Simulation summary

Task: estimate the DFT (PBEsol) result for PdAuSb4 (P4/mmm).
Answer: bulk modulus 92 GPa

Q: What does DFT (PBEsol) give for the Co-Pd-Ni compound CoPd2Ni2 (I4mm)?
A: The volume is 12.2 Å³ per atom.

Task: estimate the hybrid DFT (HSE06) result for zirconium niobium selenide (ZrNb3Se8) (R-3m) ((0001)-plane biaxial strain: -2.4%).
Answer: theoretical band gap 0.00 eV

Q: What does HSE06+D3(BJ) give for PtTa2Te6 (C2/m) (at 0.5 GPa)?
A: The theoretical band gap is 0.00 eV.

Task: estimate the DFT (PBEsol) result for the La-Hg-Cd compound LaHg2Cd (Fm-3m) (in the LaHg2Tl lattice).
Answer: theoretical band gap 0.00 eV

Task: estimate the hybrid DFT (HSE06) result for Li5SbO5 (C2/m).
Answer: theoretical smallest direct gap 5.322 eV and hole mass (harmonic mean over directions) 1.242 m_e

Task: estimate the OFR2 result for the Ti-Mn-Mo-Ni compound Ti4MnMoNi2 (P4/mmm).
Answer: energy of formation -0.32 eV per atom

Task: estimate the WC result for Hg4Na2KCsP4 (I4mm) (remark: doubtful: it includes the strain energy of another functional's geometry).
Answer: energy of formation -0.27 eV per atom

Q: What does hybrid DFT (HSE06) give for Ba3Te2O9 (R-3m)?
A: The bulk modulus is 99 GPa.

Q: What does DFT (PBEsol) give for TiZrNiSi3 (Amm2)?
A: The volume is 14.8 Å³ per atom.

Q: What does DFT (r2SCAN) give for NbAs6O12 (R-3)?
A: The density is 4.288 g/cm³, the mean distance to the nearest neighbour is 1.794 Å, the lattice constant a is 10.26 Å, the lattice constant c is 9.363 Å and the mean distance from the As site to its 7 nearest neighbours is 2.548 Å.

Measurements on AlAgO2 (P63/mmc) find a volume of 11.09 Å³/atom (diffraction).
Task: estimate the SevenNet-0 (machine-learned potential) result for alpha-AlAgO2.
Answer: volume 11.4 Å³ per atom

Q: What does SevenNet-l3i5 (machine-learned potential) give for calcium lead tin oxide (CaPbSn2O6) (P4/mmm)?
A: The elastic constant C44 is 65.22 GPa, the Poisson's ratio (Hill average) is 0.273, the longitudinal speed of sound in a polycrystal is 5.960 km/s, the transverse speed of sound in a polycrystal is 3.330 km/s and the elastic Debye temperature is 460.8 K.

Q: What does DFT (LDA) give for ScSiSe3 (Cmc21)?
A: The density of states within about 0.2 eV of the Fermi level is 0.216 states/eV per atom.

Q: What does DFT (PBEsol) give for SrNa2SiSe4 (I-42m) (remark: without LO-TO splitting)?
A: The top optical phonon is 402 cm⁻¹.

Task: estimate the SevenNet-l3i5 (machine-learned potential) result for the Ag-Co-Ni compound AgCo4Ni3 (C2/m) (remark: without LO-TO splitting).
Answer: top optical phonon 327 cm⁻¹

Q: What does hybrid DFT (HSE06) give for Sr9Cd4Bi9 (Pbam) (+2% biaxial strain in the (010) plane, other dimensions held)?
A: The theoretical band gap is 0.00 eV.

Q: What does DFT (PBEsol) give for IrIn2BiO8 (Cmmm) (+0.8% biaxial strain in the (001) plane)?
A: The net moment is 0.13 μB per atom.

Q: What does PET-OMat-S (machine-learned potential) give for Hg2Cd3Se3TeS (Cm)?
A: The energy of formation is -0.41 eV per atom.

Q: What does DFT (PBEsol) give for niobium titanium tantalum carbide (Nb2TiTa2C5) (R3m)?
A: The energy of formation is -0.73 eV per atom.

Q: What does DFT (PBEsol) give for PtRhNiAl3 (P4mm) (+1.2% uniaxial strain along [110])?
A: The density of states within about 0.2 eV of the Fermi level is 0.401 states/eV per atom.

Q: What does hybrid DFT (HSE06) give for the Sr-Li-Pt compound SrLi2Pt (Cmcm)?
A: The volume is 22.9 Å³ per atom.

Task: estimate the MS0 result for the Pd-Ni-Cu compound Pd3NiCu2 (P4/mmm).
Answer: density of states within about 0.2 eV of the Fermi level 0.502 states/eV per atom, spin polarisation near the Fermi level -54.79 % and largest spin moment on one atom 1.192 μB

Task: estimate the BEEF-vdW result for TlHCl2 (P21/m) (remark: doubtful: it relaxed to a cell whose proportions differ from the given one's by over 8%).
Answer: theoretical band gap 3.71 eV